Simulation summary

PBEsol gives BaScSiF in P4/nmm (remark: doubtful) a hole effective mass (harmonic mean over directions) of 0.970 mₑ.
HSE12 predicts that Br2La2Sn in R-3m ((0001)-plane biaxial strain: +1%) has a calculated band-gap energy of 0.79 eV.
HSE06 predicts that HgIrO4 in P2/m (remark: doubtful: the run may have ended in a false, metastable or unconverged electronic or spin state) has a calculated band-gap energy of 0.00 eV.
PBEsol gives MgMnSe2 in P-4m2 a magnetic moment of 1.25 Bohr magnetons per atom.
PET-OMAD-S (machine-learned potential) predicts that LaN2OTa in Fmmm ((100)-plane biaxial strain: +1.5%) has an E_strain of 7.956 meV per atom and an average in-plane stress (tensile positive) of 6.320 GPa.
MS0 predicts that RaSr2Cd6As6 in P-31m has a formation energy per atom of -0.64 eV/atom.
TPSS predicts that Al4AsGa4PSb6 in Cm (under an applied pressure of 1.5 GPa) has a D(E) averaged from about 0.4 eV below to about 0.4 eV above EF of 0.051 states/eV per atom.
LAK predicts that CoNiZr2 in Amm2 (remark: doubtful: it includes the strain energy of another functional's geometry) has a formation energy per atom of -0.18 eV/atom.
LDA gives UPt2Sn in P63/mmc (+2.4% biaxial strain in the (0001) plane) a volume of 20.9 Å^3/atom.
r2SCAN+D3(BJ) predicts that CO2 in C2/c has a cell length a of 6.101 Å, a b of 6.120 Å, a c-axis lattice parameter of 5.033 Å, a mass density of 1.597 g/cm^3, a ⟨dNN⟩ of 1.160 Å and a conventional-cell β of 103.1 °. When CO2 (solid, Pa-3) is measured, the density is 1.6 g/cm³ (solid CO2, low temperature).
mBEEF gives FeNi3 in I4/mmm (on the lattice of FePd3) a D(E) averaged from about 0.2 eV below to about 0.2 eV above EF of 0.782 states/eV per atom, an average Fermi velocity of 3.190 10⁵ m/s, a spin polarisation in the vicinity of the Fermi level of -60.04 % and a highest spin magnetic moment among all atomic sites of 3.368 μB. As measured, unstrained FeNi3 (Pm-3m) has an ordered moment of 3 μB (for Fe, ordered alloy, approximate value, neutron scattering).
MACE-MPA-0 (machine-learned potential) gives Mg6Te5Se in C2/m a formation energy per atom of -0.88 eV/atom.
GFN1-xTB (tight binding) gives Mo3S5Se in P3m1 (remark: doubtful: it relaxed to a cell whose proportions differ from the given one's by over 8%) a minimum optical phonon frequency ω_min at the Γ point (imaginary modes negative) of 20.51 1/cm.
r²SCAN gives AuHfMnRh in F-43m a magnetic moment of 1.17 Bohr magnetons per atom.
SCAN+rVV10 predicts that Co3FePdNi3 in P4mm has a calculated band-gap energy of 0.00 eV.
PBEsol predicts that Cu4IrNi3 in Cmm2 (remark: without LO-TO splitting) has a highest-frequency Γ mode without LO–TO splitting of 286 1/cm.
PBEsol gives CdHg3S8Zn4 in P3m1 a C13 of 48.00 GPa, a C33 of 124.5 GPa, a C44 of 19.93 GPa, a Poisson's ratio (Hill) of 0.348, a longitudinal wave speed cL in a polycrystal of 4.092 km s⁻¹ and a transverse elastic wave velocity in the polycrystal of 1.973 km s⁻¹.
HSE06 predicts that V2IrRh in Cmmm (+5.4% shear strain between [100] and [001]) has a calculated band-gap energy of 0.00 eV.
HSE06 gives Y3C2 in R-3m a calculated band-gap energy of 0.00 eV.
HSE12 predicts that AlIr6Ti5 in Immm has a calculated band-gap energy of 0.00 eV.
LDA+SOC gives D019 Fe3Ge in P63/mmc a D(E) averaged from about 0.2 eV below to about 0.2 eV above EF of 1.089 states/eV per atom, a highest spin magnetic moment among all atomic sites of 1.905 μB and a maximum on-site orbital magnetic moment (absolute value) of 0.051 μB. As measured, it has an ordered moment of 2 μB (hexagonal kagome, Mn3Sn type, for Fe).
PBEsol gives GaInNa2Te4 in Amm2 (remark: without LO-TO splitting) a highest-frequency Γ mode without LO–TO splitting of 217 1/cm.
r2SCAN+rVV10 predicts that O8S2Sn in C2/m (under an applied pressure of 1 GPa) has an electron band mass of 0.71 mₑ.
PBEsol gives Co4Ge2Ni in R-3m (biaxially strained by +1.5% in the (0001) plane, cell otherwise fixed) a ⟨dNN⟩ of 2.354 Å, a min. Co–1NN distance of 2.325 Å and a distance from Co to its farthest first-shell neighbor of 2.769 Å.
PBEsol predicts that LiFeSe2 in R-3m has a formation energy per atom of -0.55 eV/atom.
LDA predicts that Ge4Si7Sn in Cm ((010)-plane biaxial strain: -1%) has an E_strain of 2.563 meV per atom and an average in-plane stress (tensile positive) of -1.917 GPa.
PBEsol predicts that CaSn2Se3 in P-3m1 (remark: doubtful: two programs disagree under PBEsol) has a n at 589 nm of 5.110.
r²SCAN predicts that Co2Ni5Sn in I4/mmm has a calculated band-gap energy of 0.00 eV.
PBEsol predicts that Ce2In8Pd in P4/mmm (uniaxial strain ∥ [100]: +3%) has a volume of 24.0 Å^3/atom.
N12 gives As2La2Pt in P63/mmc a formation energy per atom of -1.35 eV/atom.
r2SCAN+rVV10 predicts that H4MnAs3NS6 in R3 has an electron band mass of 0.82 mₑ.
r2SCAN+D4 gives C16H4Br4N4 in P-1 ((100)-plane biaxial strain: +2.4%) (remark: doubtful) a hole effective mass (harmonic mean over directions) of 1.514 mₑ.